sumanene (C21H12): theory against experiment

Volume. Experiment gives 9.36 Å³/atom (296 K, diffraction). Calculations give 8.84 Å³/atom with r2SCAN+rVV10.